DFT results

r2SCAN gives tetragonal SnGe6Si (I-42m) a mean atomic volume of 23.8 Å^3/atom.
r2SCAN predicts that orthorhombic CuNiVO4 (Cmcm) has a mean atomic volume of 10.6 Å^3/atom.
r2SCAN gives cubic Na16Ga4GeTe12 (I23) a mean atomic volume of 29.1 Å^3/atom.
r2SCAN predicts that orthorhombic TiCuB (Cmcm) has a mean atomic volume of 10.8 Å^3/atom.
HSE06 predicts that triclinic Ti3Po2O10 (P-1) has a mean atomic volume of 11.8 Å^3/atom.
r2SCAN predicts that monoclinic RuO(OH) (P21/c) has a mean atomic volume of 8.2 Å^3/atom.
r2SCAN+U predicts that LiCu3Hf2O6 (C2/m) has a mean atomic volume of 12.8 Å^3/atom.
In the lab, AgAlSe2 (I-42d) shows a volume of 23.83 Å³/atom (diffraction). r2SCAN predicts that orthorhombic AgAlSe2 (P212121) has a mean atomic volume of 24.8 Å^3/atom.
r2SCAN gives orthorhombic TaMo2S6 (Cmcm) a mean atomic volume of 19.2 Å^3/atom.
r2SCAN+U gives UWO6 (P4) a mean atomic volume of 15.7 Å^3/atom.
In experiments on TiIr3 (Pm-3m), the volume is 14.36 Å³/atom (diffraction). r2SCAN predicts that L12 TiIr3 (Pm-3m) has a mean atomic volume of 14.3 Å^3/atom.
r2SCAN+rVV10 gives WMoO6 (Pm) a mean atomic volume of 12.3 Å^3/atom.
r2SCAN predicts that triclinic In4Ge(PF6)4BrF (P1) has a mean atomic volume of 17.1 Å^3/atom.
In the lab, NaSn (I41/acd) shows a volume of 29.85 Å³/atom (295 K, diffraction). rev-vdW-DF2 gives NaSn (Cmcm) a mean atomic volume of 27.8 Å^3/atom.
r2SCAN+rVV10 predicts that PbHg3Ti4O12 (Im-3) has a mean atomic volume of 11.5 Å^3/atom.
Experiment gives AgNbO3 (Pbcm) a volume of 12.15 Å³/atom (292 K, diffraction). r2SCAN gives monoclinic AgNbO3 (C2/m) a mean atomic volume of 14.2 Å^3/atom.
r2SCAN+rVV10 predicts that orthorhombic Ba2GaBi2P2 (Cccm) has a mean atomic volume of 30.9 Å^3/atom.
r2SCAN predicts that CuAlSi2As4 (Pc) has a mean atomic volume of 21.1 Å^3/atom.
r2SCAN gives orthorhombic YZnGa2 (Cmcm) a mean atomic volume of 19.0 Å^3/atom.
r2SCAN+rVV10 predicts that triclinic Ca3SiO4Br2 (P-1) has a mean atomic volume of 17.6 Å^3/atom.
r2SCAN gives K8LiTe (R3m) a mean atomic volume of 63.2 Å^3/atom.
r2SCAN predicts that Suzuki-type Li6MgBr8 has a mean atomic volume of 22.1 Å^3/atom.
r2SCAN+rVV10 predicts that tetragonal Sr5Zr2Ti2NbN10 (P4) has a mean atomic volume of 15.6 Å^3/atom.
As measured, Sr3TeO6 (P-1) has a volume of 14.36 Å³/atom (296 K, diffraction). HSE06 gives tetragonal Sr3TeO6 (I41/a) a mean atomic volume of 14.4 Å^3/atom.